We ran DFT-r2SCAN on tetragonal Rh<sub>2</sub>CdIn (#123) (remark: without LO-TO splitting) and found that its highest optical phonon frequency at Γ is 192 cm⁻¹.
We ran rVV10 on monoclinic TeOBr<sub>2</sub>I<sub>2</sub> (#12) (lattice fixed to that of WOBr<sub>2</sub>I<sub>2</sub>) (remark: without LO-TO splitting) and found that its highest optical phonon frequency at Γ is 710 cm⁻¹.
When trigonal Ca<sub>2</sub>Au<sub>2</sub>AsP (#156) is calculated with PET-MAD-S 1.6 (machine-learned potential) (remark: without LO-TO splitting), the highest optical phonon frequency at Γ is 216 cm⁻¹.
We ran DFT-r2SCAN on BaSrSn2N4 (I-4) (+1% uniaxial strain along [110], other dimensions held) (remark: without LO-TO splitting) and found that its highest optical phonon frequency at Γ is 667 cm⁻¹.
When tetragonal ZrGeO<sub>4</sub> (zirconium germanate) (#119) is calculated with SevenNet-l3i5 (machine-learned potential) (remark: without LO-TO splitting), the highest optical phonon frequency at Γ is 681 cm⁻¹. As measured, ZrGeO4 (I41/a) has a highest zone-centre phonon of 802 cm⁻¹ (powder, Raman spectroscopy).
When cubic perovskite cesium magnesium trichloride is calculated with PET-OMAD-S (machine-learned potential) (remark: without LO-TO splitting), the highest optical phonon frequency at Γ is 248 cm⁻¹.
We ran rVV10 on Hf2ZrS4Te2 (P3m1) (remark: without LO-TO splitting) and found that its highest optical phonon frequency at Γ is 300 cm⁻¹.
When orthorhombic Ca<sub>2</sub>MgPAs (#36) is calculated with DFT-r2SCAN (remark: without LO-TO splitting), the highest optical phonon frequency at Γ is 351 cm⁻¹.
When Hf2RuAu (Fm-3m) is calculated with optB88-vdW (remark: without LO-TO splitting), the highest optical phonon frequency at Γ is 125 cm⁻¹.
When tetragonal ZnBe<sub>4</sub>Se<sub>2</sub>Te<sub>3</sub> (#119) is calculated with MACE-MPA-0 (machine-learned potential) (remark: without LO-TO splitting), the highest optical phonon frequency at Γ is 524 cm⁻¹.
When monoclinic NaLi<sub>3</sub>B<sub>2</sub>F<sub>10</sub> (#12) (-0.5% (001) biaxial strain) is calculated with PET-OMat-S (machine-learned potential) (remark: without LO-TO splitting), the highest optical phonon frequency at Γ is 1054 cm⁻¹.
When orthorhombic CaPtAgGe<sub>2</sub> (#22) (lattice fixed to that of SrPtAgGe<sub>2</sub>) is calculated with DFT-PBEsol (remark: without LO-TO splitting), the highest optical phonon frequency at Γ is 219 cm⁻¹.
When rhombohedral Cd<sub>2</sub>Mg<sub>3</sub>S<sub>2</sub>Te<sub>3</sub> (#160) (-1% (0001) biaxial strain) is calculated with DFT-r2SCAN (remark: without LO-TO splitting), the highest optical phonon frequency at Γ is 313 cm⁻¹.
When orthorhombic Hf<sub>2</sub>TaTiN<sub>2</sub> (#38) is calculated with PET-MAD-S 1.6 (machine-learned potential) (remark: without LO-TO splitting), the highest optical phonon frequency at Γ is 589 cm⁻¹.
When tetragonal Ru<sub>3</sub>InSi<sub>2</sub> (#123) is calculated with PET-MAD-S 1.6 (machine-learned potential) (remark: without LO-TO splitting), the highest optical phonon frequency at Γ is 384 cm⁻¹.
We ran MACE-MPA-0 (machine-learned potential) on hexagonal PtRh (#187) (remark: without LO-TO splitting) and found that its highest optical phonon frequency at Γ is 181 cm⁻¹.
When rhombohedral CaHgBr<sub>2</sub> (#166) is calculated with DFT (LDA) (remark: without LO-TO splitting), the highest optical phonon frequency at Γ is 246 cm⁻¹.
When AlB2-type scandium diboride (+0.8% (0001) biaxial strain) is calculated with DFT-r2SCAN (remark: without LO-TO splitting), the highest optical phonon frequency at Γ is 746 cm⁻¹.
When trigonal CsTlHfF<sub>6</sub> (#149) is calculated with PET-MAD-S 1.6 (machine-learned potential) (remark: without LO-TO splitting), the highest optical phonon frequency at Γ is 567 cm⁻¹.
When tetragonal AIS (uniaxial [100] strain of +2%) is calculated with DFT-r2SCAN (remark: without LO-TO splitting), the highest optical phonon frequency at Γ is 323 cm⁻¹.
We ran EAM (force field) on orthorhombic Pt<sub>5</sub>Pd (#65) (+1.5% [001]/[100] shear strain) (remark: without LO-TO splitting) and found that its highest optical phonon frequency at Γ is 180 cm⁻¹.
We ran r2SCAN+D3(BJ) on monoclinic Rb<sub>2</sub>WO<sub>2</sub>F<sub>4</sub> (#12) (lattice fixed to that of K<sub>2</sub>WO<sub>2</sub>F<sub>4</sub>) (remark: without LO-TO splitting) and found that its highest optical phonon frequency at Γ is 893 cm⁻¹.
We ran DFT-HSE06 on tetragonal LuCo<sub>2</sub>Ge<sub>2</sub> (#139) (uniaxial [001] strain of +1.5%) (remark: without LO-TO splitting) and found that its highest optical phonon frequency at Γ is 325 cm⁻¹.
When Y3Ag4InO8 (R-3m) is calculated with MACE-MPA-0 (machine-learned potential) (remark: without LO-TO splitting), the highest optical phonon frequency at Γ is 548 cm⁻¹.
We ran DFT-r2SCAN on tetragonal KCuC<sub>2</sub> (#123) (remark: without LO-TO splitting) and found that its highest optical phonon frequency at Γ is 1992 cm⁻¹. In the lab, KCuC2 (P42/mmc) shows a highest zone-centre phonon of 1959 cm⁻¹ (powder, Raman).
We ran DFT-PBEsol on tetragonal BaAuCuGe<sub>2</sub> (#119) (remark: without LO-TO splitting) and found that its highest optical phonon frequency at Γ is 191 cm⁻¹.
When monoclinic Ga<sub>3</sub>PAsSb (#8) (lattice fixed to that of In<sub>3</sub>PAsSb) is calculated with SevenNet-0 (machine-learned potential) (remark: without LO-TO splitting), the highest optical phonon frequency at Γ is 256 cm⁻¹.
We ran SevenNet-0 (machine-learned potential) on rhombohedral Pb<sub>3</sub>HgS<sub>2</sub>Se<sub>2</sub> (#160) (remark: without LO-TO splitting) and found that its highest optical phonon frequency at Γ is 214 cm⁻¹.
When monoclinic Ba<sub>2</sub>SnPbO<sub>6</sub> (#12) (uniaxial [100] strain of -2%) is calculated with MACE-MPA-0 (machine-learned potential) (remark: without LO-TO splitting), the highest optical phonon frequency at Γ is 649 cm⁻¹.
When tetragonal GaVO<sub>4</sub> (gallium vanadate) (#82) (at p = 2 GPa) is calculated with PET-MAD-S 1.6 (machine-learned potential) (remark: without LO-TO splitting), the highest optical phonon frequency at Γ is 932 cm⁻¹.
We ran DFT-PBEsol on HgZn3Se2Te2 (R3m) (+2% uniaxial strain along [1-100]) (remark: without LO-TO splitting) and found that its highest optical phonon frequency at Γ is 219 cm⁻¹.
We ran DFT-PBEsol on trigonal CdTiSO<sub>6</sub> (#149) (remark: without LO-TO splitting) and found that its highest optical phonon frequency at Γ is 741 cm⁻¹.